Calculations on RuPdGa2 (P4/mmm) with r2SCAN yield an E_f of -0.51 eV/atom.
Calculations on Nb8AsP7 (Cmm2) with WC+SOC yield an electronic density of states near the Fermi level (within about 0.4 eV) of 0.275 states/eV per atom.
With HSE06, we obtain for ScCu4Ga (Cmmm) a calculated energy band gap of 0.00 eV.
With r2SCAN, we obtain for MgYCu2 (P63/mmc) a K0 of 77 GPa.
Calculations on SnPbSi2O8 (P2/m) with r2SCAN yield a mean atomic volume of 10.3 Å^3/atom.
With MACE-MPA-0 (machine-learned potential), we obtain for Cs2Sn2Cl5I (Amm2) (under biaxial strain of -2% in the (001) plane) (remark: without LO-TO splitting) an ω_max(Γ) of 245 cm^-1.
Calculations on La2ZnSi (Fm-3m) (on the lattice of La2AgSi) with PBEsol yield an electron-phonon coupling strength λ of 0.502 and an electron mean free path at 300 K of 5.278 nm.
With HSEsol, we obtain for Nb4Ir4Ga2BiSb (I-4) an elastic constant C13 of 155.7 GPa, an elastic constant C33 of 296.0 GPa, an elastic constant C44 of 91.41 GPa, a Poisson's ratio (Hill) of 0.321, a longitudinal wave velocity of the polycrystalline aggregate of 5.127 km s⁻¹ and a vt (polycrystal) of 2.634 km s⁻¹.
With rSCAN, we obtain for TiPtO4 (I41md) (remark: doubtful: it includes the strain energy of another functional's geometry) an E_f of -1.99 eV/atom.
Calculations on Mg2SeTe (P4/mmm) with PET-MAD-S 1.6+D3(BJ) (machine-learned potential) yield a lowest zone-center optical phonon frequency (negative if imaginary) of -26.65 cm^-1.
Calculations on L10 FePt with PBEsol yield a mean atomic volume of 13.4 Å^3/atom. In the lab, FePt (P4/mmm) shows a volume of 13.80 Å³/atom (diffraction).
Calculations on InLaPt4 (F-43m) with MS-B86bl yield an electronic density of states near the Fermi level (within about 0.2 eV) of 0.471 states/eV per atom.
With MACE-MPA-0 (machine-learned potential), we obtain for Ca2LaTaO6 (R-3) a lowest zone-center optical phonon frequency (negative if imaginary) of 113.7 cm^-1.
Calculations on InGa3AlAs5 (R3m) with r2SCAN yield a mean atomic volume of 23.9 Å^3/atom.
Calculations on Sc2BaSnO6 (R3) with PBEsol yield a CBM effective mass of 0.52 m_e.
Calculations on Hf2SSeTe2 (Pm) with rVV10 yield an E_f of -1.11 eV/atom.
Calculations on PtSSe (P3m1) (at 2 GPa) with BEEF-vdW yield a mean atomic volume of 19.9 Å^3/atom.
With r2SCAN, we obtain for NaMgAsO4 (I-4) (at 10 GPa) (remark: without LO-TO splitting) an ω_max(Γ) of 883 cm^-1.
With PBE0, we obtain for zincblende GaSb ([110], [001] shear strain component = +1.5%) a calculated Eg^dir of 1.304 eV. When unstrained GaSb (sphalerite, F-43m) is measured, the band gap is 0.7 eV.
With PBEsol, we obtain for ZnIn2SnN4 (Pmm2) a Debye temperature from elastic constants of 393.0 K.
Calculations on LiAlSe2 (P-4m2) with r2SCAN+rVV10 yield a mean atomic volume of 22.4 Å^3/atom.
With RPA@r2SCAN, we obtain for NaLiS2 (P-6m2) an E_f of -1.06 eV/atom.
With r2SCANh, we obtain for Cd2SiO4 (C2/m) a calculated energy band gap of 2.38 eV.
With SCAN, we obtain for rocksalt SrO (Fm-3m) (+2.25% uniaxial strain parallel to [001]) a mean atomic volume of 17.4 Å^3/atom. Experiment gives unstrained SrO (Fm-3m) a volume of 14.99 Å³/atom (diffraction).